Simulation summary

formula  space group  functional  largest atomic spin magnetic moment [μ_B]  measured
Cu2FeSiS4  Pmn21  r²SCAN  3.314  ordered moment 2.9 μB (for Fe, give or take 0.1, at 2 K, by neutron diffraction, on a powder)